| Crystal | Symmetry | Case | Theory | Remark | Result | observed |
|---|---|---|---|---|---|---|
| FrCsIn<sub>2</sub>S<sub>4</sub> | C2 | - | PBEsol | - | computed bandgap energy 2.34 eV | - |
| GeSiC2 | P-6m2 | at 1.5 GPa | PET-OMAD-S+D3(BJ) (machine-learned potential) | - | orientation-averaged phonon thermal conductivity at 300 K 20.87 W/m-K; lattice thermal conductivity κ<sub>⊥</sub> (normal to c) at 300 K 30.43 W/m-K; c-axis lattice thermal conductivity at 300 K 1.743 W/m-K; κ<sub>l</sub>,avg (300 K, no isotope scattering) 21.63 W/m-K | - |
| GaAl<sub>4</sub>N<sub>2</sub>Sb<sub>3</sub> | I-4m2 | - | PBEsol | - | ΔE<sub>f</sub> -0.18 eV/atom | - |
| Ni2CuIn | P4/mmm | - | r2SCAN | - | mass per unit volume 9.512 g cm⁻³; mean nearest-neighbor separation 2.604 angstrom; a 3.817 angstrom; lattice constant c 3.543 angstrom; avg. NN distance at the Ni site (12 neighbors) 2.636 angstrom | - |
| CdSbP | P3m1 | - | rVV10 | - | computed bandgap energy 0.00 eV | - |
| cubic spinel zinc gallate | - | -0.5% [111] uniaxial strain | r2SCAN+D3(BJ)-ATM | without LO-TO splitting | top zone-centre optical mode 717 cm-1 | unstrained ZnGa2O4 (Fd-3m): highest zone-centre phonon 714 cm⁻¹ (Raman) |
| NiAuAgIn | I-4m2 | - | RPA@r2SCAN | - | ΔE<sub>f</sub> -0.07 eV/atom | - |
| NaSbSe3 | C2/m | - | PBEsol | - | ΔE<sub>f</sub> -0.36 eV/atom | - |
| SrLaPt<sub>2</sub>Ge<sub>6</sub> | Amm2 | - | PET-OMat-S (machine-learned potential) | - | Hill-averaged shear modulus G<sub>H</sub> 36.61 GPa; Hill-averaged Young's modulus 96.08 GPa; Poisson's ratio ν<sub>H</sub> in the Hill approximation 0.312; aggregate compressional wave velocity V<sub>P</sub> 4.001 km s⁻¹; polycrystalline transverse sound velocity 2.090 km s⁻¹; Debye characteristic temperature from elastic data 252.9 K | - |
| InZn<sub>2</sub> | I4/mmm | - | PBEsol | doubtful | Fermi-surface average of v<sub>F</sub> 14.75 10⁵ m/s | - |
| Mn<sub>3</sub>Al | Fm-3m | - | HSE06 | not the ground state; doubtful; without LO-TO splitting | top zone-centre optical mode 266 cm-1 | - |
| Cd4HgSSe4 | R3m | -0.8% biaxial strain in the (0001) plane | PBEsol | - | min. optical phonon freq. at Γ (imag. as negative) 19.91 cm-1 | - |
| K3CuO2 | Ibam | - | r2SCAN | doubtful | harmonic mean of the directional hole effective masses 7.754 m0 | - |
| AgCuZnGeSe<sub>4</sub> | I-4 | - | r2SCAN | - | mass per unit volume 5.575 g cm⁻³; mean nearest-neighbor separation 2.442 angstrom; a 5.717 angstrom; lattice constant c 11.40 angstrom; avg. NN distance at the Ge site (4 neighbors) 2.408 angstrom | - |
| YZrIr2Al | I-4m2 | +2.4% uniaxial strain along [001] | mBEEF | doubtful | strain energy 5.100 meV atom⁻¹ | - |
| ordered Mg<sub>0.5</sub>Hg<sub>0.5</sub>S | I-42d | - | r2SCAN | without LO-TO splitting | top zone-centre optical mode 356 cm-1 | - |
| Cd<sub>6</sub>S<sub>5</sub>Te | Cm | - | r2SCAN | - | conduction-band effective mass 0.13 m0 | - |
| ordered In<sub>0.5</sub>Ga<sub>0.25</sub>Al<sub>0.25</sub>Sb | P-4m2 | - | PBEsol | - | cell volume per atom 31.6 Å³/atom | - |
| ordered MgS<sub>0.25</sub>Te<sub>0.75</sub> | Pmn2<sub>1</sub> | - | TPSS | - | harmonic mean of the directional hole effective masses 0.834 m0 | - |
| Rb5HBr3F | Cm | on the lattice of Cs5HBr3F | PBEsol | without LO-TO splitting | top zone-centre optical mode 487 cm-1 | - |
| ordered Sn<sub>0.75</sub>Ge<sub>0.25</sub>O<sub>2</sub> | P-4m2 | (110) plane strained biaxially by +2% | evGW0@r2SCAN | - | computed direct band gap 3.489 eV | - |
| TlInSeCl<sub>6</sub> | I-4 | - | r2SCAN | - | a 7.009 angstrom; lattice constant c 9.915 angstrom; mass per unit volume 4.165 g cm⁻³; mean nearest-neighbor separation 2.653 angstrom; shortest Tl nearest-neighbour distance 3.488 angstrom; longest Tl–neighbour distance in the first coordination sphere 3.523 angstrom | - |
| Hg5MgS4Te2 | P3m1 | - | HSE06 | - | computed bandgap energy 0.00 eV | - |
| Bi<sub>2</sub>In<sub>2</sub>S<sub>5</sub>O | P1 | (010) plane strained biaxially by -1.5% | CHGNet 0.3.0 (machine-learned potential) | - | cell volume per atom 23.6 Å³/atom | - |